Computed values

- tetragonal VIr, -0.5% biaxial strain parallel to (100): OFR2 volume per atom 13 Å³ per atom; vs lab value: unstrained VIr (P4/mmm): volume = 13.79 Å³/atom (diffraction)